Volume: theory against experiment

### C6H9BrN2O6P2 (P-1)
| source | value | notes |
|---|---|---|
| r²SCAN+rVV10 | 10.71 Å³/atom | calculated |
| lab | 10.99 Å³/atom | 100 K, diffraction |

### Sc2Pt3Si2 (Pbam)
| source | value | notes |
|---|---|---|
| SevenNet-0 (machine-learned potential) | 16.32 Å³/atom | calculated |
| r2SCAN meta-GGA | 16.03 Å³/atom | calculated |
| PET-OMAD-S (machine-learned potential) | 15.75 Å³/atom | calculated |
| revTPSS | 15.81 Å³/atom | calculated |
| DFT (PBEsol) | 15.76 Å³/atom | calculated |
| PET-MAD-S 1.6 (machine-learned potential) | 16.11 Å³/atom | calculated |
| MACE-MPA-0 (machine-learned potential) | 16.25 Å³/atom | calculated |
| DFT (PBE) | 16.29 Å³/atom | calculated |
| lab | 15.87 Å³/atom | 298 K, diffraction |

### KHAs2O6 (P21/c)
| source | value | notes |
|---|---|---|
| PET-OMat-S (machine-learned potential) | 14.22 Å³/atom | calculated |
| r2SCAN meta-GGA | 13.44 Å³/atom | calculated |
| DFT (PBE) | 14.24 Å³/atom | calculated |
| lab | 13.29 Å³/atom | 293 K, diffraction |

### C4H15N5O5S (P-1)
| source | value | notes |
|---|---|---|
| r²SCAN+rVV10 | 8.34 Å³/atom | calculated |
| lab | 8.98 Å³/atom | 293 K, diffraction |